{"compound": "cubic Fr2AgGaF6", "space_group": "Fm-3m, cubic", "system": "Cd_Ga defect, 1 out of 4", "method": "DFT (r2SCAN)", "calculated largest eigenvalue gap in the neighborhood of the Fermi level [eV]": 2.926, "calculated occupied-unoccupied gap [eV]": 0.000}
{"compound": "orthorhombic Mg2SiO4", "space_group": "Cmc21, orthorhombic", "system": "Co_Mg defect (6-fold site), 5% Co substitution", "experiment": "undoped Mg2SiO4 (forsterite, Pnma): optical gap 7.5 eV (single crystal, onset of absorption, possibly excitonic, band gap may be higher, optical transmission)", "method": "PBE0", "calculated largest eigenvalue gap in the neighborhood of the Fermi level [eV]": 5.533, "calculated occupied-unoccupied gap [eV]": 5.533, "total spin magnetic moment of the cell [Bohr magnetons]": 3, "largest local magnetic moment (spin contribution) [Bohr magnetons]": 2.685}
{"compound": "monoclinic Cd3ZnS3Te", "space_group": "Cm, monoclinic", "system": "Mg_Zn defect, 1 out of 4", "method": "r²SCAN+rVV10", "calculated largest eigenvalue gap in the neighborhood of the Fermi level [eV]": 0.790, "calculated occupied-unoccupied gap [eV]": 0.790}
{"compound": "Al3As2Sb", "space_group": "P63mc", "system": "Te substituting for As (site 1 of 2), 1 in 16", "method": "DFT (LDA)", "calculated largest eigenvalue gap in the neighborhood of the Fermi level [eV]": 0.432, "calculated occupied-unoccupied gap [eV]": 0.000}
{"compound": "chalcopyrite AgAlS2", "space_group": "I-42d, tetragonal", "system": "Na_Ag defect, 1 out of 10", "experiment": "AgAlS2 (I-42d): band gap 3.19 eV (the energy of the direct band-edge exciton, at 300 K, by thermoreflectance spectroscopy, on a single crystal)", "method": "DD-RSH-CAM", "calculated largest eigenvalue gap in the neighborhood of the Fermi level [eV]": 3.855, "calculated occupied-unoccupied gap [eV]": 3.855}
{"compound": "MgSiO3 post-perovskite", "space_group": "Cmcm", "experiment": "MgSiO3 (enstatite, Pbca): band gap 8.8 eV (300 K, normal-incidence specular reflectance)", "method": "DD-r²SCANH", "calculated largest eigenvalue gap in the neighborhood of the Fermi level [eV]": 9.000, "calculated occupied-unoccupied gap [eV]": 9.000}
{"compound": "bixbyite In2O3", "space_group": "Ia-3", "system": "Ru substituting for In (site 1 of 2), 1 in 16", "experiment": "undoped In2O3 (Ia-3): optical gap 3.7 eV (roughly, the onset of strong absorption, above a weak onset, at an unstated temperature)", "method": "TM", "calculated largest eigenvalue gap in the neighborhood of the Fermi level [eV]": 1.212, "calculated occupied-unoccupied gap [eV]": 0.000}
{"compound": "Nb2Mo3S7Se3", "system": "Nb_Se^0 defect (site 2 of 3) in a sheet, 30-atom supercell", "method": "hybrid DFT (HSE06)", "calculated largest eigenvalue gap in the neighborhood of the Fermi level [eV]": 0.592, "calculated occupied-unoccupied gap [eV]": 0.000}
{"compound": "Na4TlI5", "space_group": "Immm", "system": "Li substituting for Na (site 1 of 2), 1 in 12", "method": "N12-SX", "calculated largest eigenvalue gap in the neighborhood of the Fermi level [eV]": 3.831, "calculated occupied-unoccupied gap [eV]": 3.831}
{"compound": "orthorhombic KAgCO3", "space_group": "Pcca, orthorhombic", "method": "EV93", "calculated largest eigenvalue gap in the neighborhood of the Fermi level [eV]": 2.584, "calculated occupied-unoccupied gap [eV]": 2.584}
{"compound": "hexagonal W2MoSe2Te4", "space_group": "P-6m2, hexagonal", "system": "Nb_Mo defect, 1 out of 4", "method": "M11", "remark": "doubtful", "calculated largest eigenvalue gap in the neighborhood of the Fermi level [eV]": 1.204, "total spin magnetic moment of the cell [Bohr magnetons]": 0.000, "largest local magnetic moment (spin contribution) [Bohr magnetons]": 0.000}
{"compound": "tetragonal AgBGeO4", "space_group": "I-4, tetragonal", "method": "DFT (PBEsol)", "calculated largest eigenvalue gap in the neighborhood of the Fermi level [eV]": 1.562, "calculated occupied-unoccupied gap [eV]": 1.562}
{"compound": "tetragonal In6AlSb7", "space_group": "I-4m2, tetragonal", "method": "hybrid DFT (HSE06)", "calculated largest eigenvalue gap in the neighborhood of the Fermi level [eV]": 0.486, "calculated occupied-unoccupied gap [eV]": 0.486}
{"compound": "Ca2MnI6", "system": "Co substituting for Mn in a sheet, 1 in 4", "method": "hybrid DFT (HSE06)", "calculated largest eigenvalue gap in the neighborhood of the Fermi level [eV]": 3.214, "calculated occupied-unoccupied gap [eV]": 3.214, "total spin magnetic moment of the cell [Bohr magnetons]": 18, "largest local magnetic moment (spin contribution) [Bohr magnetons]": 4.725}
{"compound": "orthorhombic In3Ga5As8", "space_group": "Fmm2, orthorhombic", "system": "Ge_As defect (next to 4 Ga), 1 out of 16", "method": "DFT (r2SCAN)", "calculated largest eigenvalue gap in the neighborhood of the Fermi level [eV]": 0.340, "calculated occupied-unoccupied gap [eV]": 0.000}
{"compound": "pyrite-type SiN2", "system": "Cl_Si defect, 1 out of 16", "method": "hybrid DFT (HSE06)", "calculated largest eigenvalue gap in the neighborhood of the Fermi level [eV]": 2.856, "calculated occupied-unoccupied gap [eV]": 1.060, "total spin magnetic moment of the cell [Bohr magnetons]": 1, "largest local magnetic moment (spin contribution) [Bohr magnetons]": 0.264}
{"compound": "orthorhombic BeSiN2", "system": "Re_Si defect, 1 out of 8", "method": "hybrid DFT (HSE06)", "calculated largest eigenvalue gap in the neighborhood of the Fermi level [eV]": 2.094, "calculated occupied-unoccupied gap [eV]": 1.708, "total spin magnetic moment of the cell [Bohr magnetons]": 1}
{"compound": "shcherbinaite (V2O5)", "system": "As_V defect, 6.25% As substitution", "experiment": "undoped V2O5 (orthorhombic alpha-V2O5, Pmmn): optical gap 2.47 eV (powder, UV-Vis absorption)", "method": "DD-RSH-CAM", "calculated largest eigenvalue gap in the neighborhood of the Fermi level [eV]": 4.314, "calculated occupied-unoccupied gap [eV]": 4.314}
{"compound": "Ga3Al4N7", "space_group": "C2/m", "system": "Pb substituting for Al (site 2 of 2), 1 in 16", "method": "hybrid DFT (HSE06)", "calculated largest eigenvalue gap in the neighborhood of the Fermi level [eV]": 2.198, "calculated occupied-unoccupied gap [eV]": 0.000}
{"compound": "monoclinic Mg2Cd5ZnS8", "space_group": "Cm, monoclinic", "system": "Mg_i^0 defect, 32-atom supercell", "method": "HISS+SOC", "calculated largest eigenvalue gap in the neighborhood of the Fermi level [eV]": 1.720, "calculated occupied-unoccupied gap [eV]": 1.720}
{"compound": "M-YTaO4", "system": "Nb_Y defect, 1 out of 4", "experiment": "undoped YTaO4 (C2/c): band gap 5.0 eV (transmittance)", "method": "DFT (PBEsol)", "calculated largest eigenvalue gap in the neighborhood of the Fermi level [eV]": 3.106, "calculated occupied-unoccupied gap [eV]": 0.062}
{"compound": "cubic SrY2O4", "space_group": "Fd-3m, cubic", "system": "Lu_Y defect, 1 out of 8", "experiment": "undoped SrY2O4 (Pnma): band gap 6.1 eV (vacuum-ultraviolet reflectance)", "method": "DFT (r2SCAN)", "calculated largest eigenvalue gap in the neighborhood of the Fermi level [eV]": 4.164, "calculated occupied-unoccupied gap [eV]": 4.164}
{"compound": "monoclinic Na2Al2SSe3", "space_group": "C2, monoclinic", "system": "Sb_S defect, 1 out of 6", "method": "DD-r²SCANH", "remark": "doubtful", "calculated largest eigenvalue gap in the neighborhood of the Fermi level [eV]": 2.364}
{"compound": "monoclinic Al6P3As2Sb", "space_group": "Cm, monoclinic", "system": "Si_Al defect (site 4 of 6), 1 out of 36", "method": "DFT (r2SCAN)", "calculated largest eigenvalue gap in the neighborhood of the Fermi level [eV]": 1.095, "calculated occupied-unoccupied gap [eV]": 0.000}
{"compound": "rhombohedral In4Ga3P7", "space_group": "R3m, rhombohedral", "system": "Si_P defect (site 7 of 7), 1 out of 21", "method": "hybrid DFT (HSE06)", "calculated largest eigenvalue gap in the neighborhood of the Fermi level [eV]": 0.944, "calculated occupied-unoccupied gap [eV]": 0.000}
{"compound": "Cs2SnBr2Cl4", "space_group": "I4/mmm", "system": "Te substituting for Br, 1 in 8", "method": "HSE06+SOC", "remark": "doubtful: a hybrid seldom loses a moment, so this one has probably kept a false state from its start", "calculated largest eigenvalue gap in the neighborhood of the Fermi level [eV]": 1.845, "calculated occupied-unoccupied gap [eV]": 1.845, "total spin magnetic moment of the cell [Bohr magnetons]": 0.025, "largest local magnetic moment (spin contribution) [Bohr magnetons]": 0.014}
{"compound": "trigonal Cd5HgS2Te4", "space_group": "P3m1, trigonal", "system": "As_Te defect (site 4 of 4), 1 out of 12", "method": "PBE0", "calculated largest eigenvalue gap in the neighborhood of the Fermi level [eV]": 0.737, "calculated occupied-unoccupied gap [eV]": 0.000}
{"compound": "beta-WO3", "space_group": "Pbcn, orthorhombic", "experiment": "WO3 (phase not stated): band gap 2.8 eV (orthorhombic)", "method": "hybrid DFT (HSE06)", "calculated largest eigenvalue gap in the neighborhood of the Fermi level [eV]": 2.876, "calculated occupied-unoccupied gap [eV]": 2.876}
{"compound": "Ba2SeTe", "space_group": "R-3m", "system": "Cl substituting for Te, 1 in 7", "method": "DFT (r2SCAN)", "calculated largest eigenvalue gap in the neighborhood of the Fermi level [eV]": 2.110, "calculated occupied-unoccupied gap [eV]": 0.000}
{"compound": "monoclinic HgZn3S4", "space_group": "Pm, monoclinic", "system": "As_S defect (site 5 of 8), 1 out of 16", "method": "hybrid DFT (HSE06)", "remark": "doubtful: a missing or small moment may come from starting with too little spin, or none", "calculated largest eigenvalue gap in the neighborhood of the Fermi level [eV]": 1.462, "calculated occupied-unoccupied gap [eV]": 0.000, "total spin magnetic moment of the cell [Bohr magnetons]": 0.000, "largest local magnetic moment (spin contribution) [Bohr magnetons]": 0.000}
{"compound": "In5GaSe6", "space_group": "P3m1", "system": "Al substituting for In (site 2 of 5), 1 in 20", "method": "r²SCAN+D3(BJ)", "calculated largest eigenvalue gap in the neighborhood of the Fermi level [eV]": 0.823, "calculated occupied-unoccupied gap [eV]": 0.823}
{"compound": "Cd2ZnS3", "space_group": "P63mc", "method": "GW (G0W0 from PBEsol)", "calculated largest eigenvalue gap in the neighborhood of the Fermi level [eV]": 2.107, "calculated occupied-unoccupied gap [eV]": 2.107}